Calculated properties

tetragonal ordered Ir3In0.5Al0.5 (P4/mmm, No. 123), Al_Ir⁰ defect (next to 4 Al and 8 Ir), pure-element reservoirs, 32-atom supercell | PBEsol | formation energy: -1.27 eV
RhPt2CuAl8 (P422), Ag substituting for Pt (next to 8 Al and 2 Cu), 1 in 4 | vdW-DF-cx | density of states within about 0.4 eV of the Fermi level: 0.418 states/eV per atom
hexagonal Zr3CoAl3Sn2 (P-62m, No. 189), (10-10) face, thickness t = 18.1 Å | HSEsol (remark: doubtful: it includes the strain energy of another functional's geometry) | surface energy: 1.37 J/m2
orthorhombic MnCr2TaO8 (Cmmm, No. 65) | LDA (remark: not the ground state) | density of states within about 0.4 eV of the Fermi level: 0.445 states/eV per atom | spin polarisation near the Fermi level: 31.72 % | largest spin moment on one atom: 2.671 μB
tetragonal LaCuIrGe2 (I-4m2, No. 119), (100) face, thickness t = 6.3 Å | r2SCAN | surface energy: 1.23 J/m2
monoclinic SrSnS2 (P2_1/m, No. 11), (110) face, thickness t = 8.8 Å | PBEsol | electron affinity: 2.90 eV
tetragonal Mn2Fe2PdNi3 (P4/mmm, No. 123), (110) face, thickness t = 9.3 Å | r2SCAN | work function: 4.48 eV
monoclinic BaCa2Mg (C2/m, No. 12), Y_Ba defect, 1/8 substitution | HSE06 | substitution energy: 0.23 eV
NpAsS (P4/nmm) | SOGGA | net magnetic moment: 1.20 μB/atom
La2AuZnSi2 (P-6m2), (11-20) surface, 8.5 Å film | HSEsol | theoretical band gap: 0.00 eV
orthorhombic Sr2AgGa (Amm2, No. 38), (010) face, thickness t = 6.8 Å | r²SCAN+SOC | density of states within about 0.2 eV of the Fermi level: 0.769 states/eV per atom
epsilon-HFeO2 | SevenNet-l3i5 (machine-learned potential) | volume: 8.6 Å³/atom; vs observed: volume 8.19 Å³/atom (diffraction)
LaPt2SnP (P4/nmm) | PBEsol | density of states within about 0.2 eV of the Fermi level: 0.525 states/eV per atom
orthorhombic TiTaAl4 (Cmcm, No. 63), (010) face, thickness t = 18.2 Å | SCAN+rVV10 | density of states within about 0.2 eV of the Fermi level: 0.442 states/eV per atom
tetragonal SrAgIn2Sn (I4mm, No. 107) | PBEsol | density of states within about 0.4 eV of the Fermi level: 0.258 states/eV per atom
trigonal YScSe2 (P-3m1, No. 164) | LDA (remark: doubtful: it includes the strain energy of another functional's geometry) | formation energy: -1.76 eV/atom
orthorhombic Mo4Cr3 (Cmmm, No. 65) | PBEsol | density of states within about 0.4 eV of the Fermi level: 0.975 states/eV per atom
monoclinic WMo2Se4Te2 (Cm, No. 8), sheet, 1 monolayer | HSE06+D3(BJ) | theoretical band gap: 1.79 eV
tetragonal La4YAu5 (P4/mmm, No. 123), (101) face, thickness t = 14.4 Å | HSE06 | density of states within about 0.2 eV of the Fermi level: 0.585 states/eV per atom
hexagonal CrNi5 (P-62m, No. 189) | LDA | density of states within about 0.2 eV of the Fermi level: 1.507 states/eV per atom | largest spin moment on one atom: 0.003 μB
wurtzite GaP (P6_3mc, No. 186) | HSE06 | volume: 20.3 Å³/atom; vs observed: GaP (F-43m): volume 20.24 Å³/atom (diffraction)
monoclinic GeSi4C2 (Cm, No. 8), V_Si⁰ defect (site 7 of 8), pure-element reservoirs, 42-atom supercell | HSE06 (remark: doubtful: it includes the strain energy of another functional's geometry) | formation energy: 1.94 eV
monoclinic ordered Sn0.2Si0.8 (Cm, No. 8), B_Si defect (site 2 of 5), 1/24 substitution | BLYP (remark: doubtful: it includes the strain energy of another functional's geometry) | substitution energy: 0.79 eV
Ti2RuNiBi2 (I-42d) | HSE06 | volume: 19.0 Å³/atom